| Crystal | Symmetry | Method | Average volume per atom [Å³/atom] | expt. |
|---|---|---|---|---|
| anticotunnite Li₂O | - | CHGNet 0.3.0 (machine-learned potential) | 8.0 | Li2O (Fm-3m): volume 8.23 Å³/atom (diffraction) |
| Ni₆Ge₂Si | P6̄2m | rMS-RPBEl | 11.4 | - |